Calculated properties

- rock-salt MnO (space group Fm-3m): vdW-DF-cx spin moment of Mn 4.01 μB; vs measured: ordered moment = 5 μB (for Mn, neutron diffraction)
- α-manganese(II) sulfide (space group Fm-3m): r²SCANh spin moment of Mn 4.40 μB; vs measured: ordered moment = 5 μB (α, for Mn, low temperature, neutron diffraction)
- CaMn2O4 (space group Pbcm): PBE+U spin moment of Mn 3.35 μB; vs measured: ordered moment = 3.6 μB (orthorhombic, for Mn, 4.2 K)
- h-yttrium manganite (space group P63cm): r²SCAN+U spin moment of Mn 3.27 μB; vs measured: ordered moment = 3 μB (hexagonal P6_3cm, for Mn, approximate value, below Neel temperature, neutron diffraction)
- cubic thallium manganese chloride: r²SCAN+rVV10 spin moment of Mn 4.34 μB; vs measured: TlMnCl3 (phase not stated): ordered moment = 4.7 μB (for Mn, 4.2 K, neutron diffraction)
- Sm2Mn3Sb4S12 (space group C2/m): optB86b-vdW (remark: 4f moments left out) spin moment of Mn 4.01 μB
- pyrite-type manganese ditelluride: r²SCAN+D4 spin moment of Mn 4.37 μB; vs measured: ordered moment = 5 μB (pyrite, for Mn)
- SrMn2As2 (space group P-3m1): PBE+D3 spin moment of Mn 3.41 μB; vs measured: ordered moment = 3.6 μB (trigonal CaAl2Si2-type, for Mn, neutron diffraction)
- K2Mn(SO4)2·2H2O (space group P-1): vdW-DF-cx spin moment of Mn 4.17 μB
- perovskite rubidium manganese fluoride (space group Pm-3m): r²SCAN+U spin moment of Mn 4.26 μB
- BaMn2P2 (space group I4/mmm): PBEsol spin moment of Mn 1.36 μB; vs measured: ordered moment = 4.2 μB (ThCr2Si2-type tetragonal, powder, for Mn, neutron diffraction)
- pyrophanite (manganese titanate): r²SCAN+D3 (remark: D3 may have made this false) spin moment of Mn 4.06 μB; vs measured: ordered moment = 4.55 μB (powder, for Mn, 4.2 K, neutron diffraction)